Computed values

1. InGaNAs [Pc], 2/2 superlattice: PBEsol mean distance from Ga to its nearest neighbour 1.986 Å, mean distance from In to its nearest neighbour 2.229 Å
2. AlFeCo2 [P4/mmm]: LDA magnetic moment 1.2 μB/atom [lab value: AlFeCo2 (L2_1, Fm-3m): saturation moment per atom = 1.32 μB (4 K)]
3. chalcopyrite silver selenogallate: SevenNet-0 (machine-learned potential) volume 26 Å³/atom [lab value: volume = 24.42 Å³/atom (diffraction)]
4. cubic gallium monoarsenide: PET-MAD-S 1.6 (machine-learned potential) volume 23 Å³/atom [lab value: volume = 22.59 Å³/atom (diffraction)]
5. tungsten(IV) sulfide (WS2), 2D slab, bilayer, one layer rotated by 180°, S directly above W: r²SCAN+rVV10 electron affinity 4.0 eV
6. plumbous bromide (PbBr2), 2D slab, bilayer, one layer rotated by 180°, Br directly above Pb: PBEsol electron affinity 4.3 eV
7. alpha-Zr [P63/mmc]: PBE density of states within about 0.4 eV of the Fermi level 1.121 states/eV per atom
8. SnMoNi6 [P2_1/m], 2/2 superlattice: PBEsol density of states within about 0.4 eV of the Fermi level 0.797 states/eV per atom
9. CdMgZn2Se2S2 [Cmm2], 1/1 superlattice: PET-MAD-S 1.6 (machine-learned potential) bulk modulus 60 GPa
10. NbSiC2 [P6_3mc]: PET-OMat-S (machine-learned potential) formation energy 0.1 eV/atom
11. BaSrCd4As4 [P-3m1], 1/1 superlattice: PBEsol (remark: doubtful: the gap is so narrow that the bands may be crossed or inverted) theoretical band gap 0.1 eV
12. Pb2SiGeC4 [P3m1], 1/1 superlattice: PET-OMat-S (machine-learned potential) volume 15 Å³/atom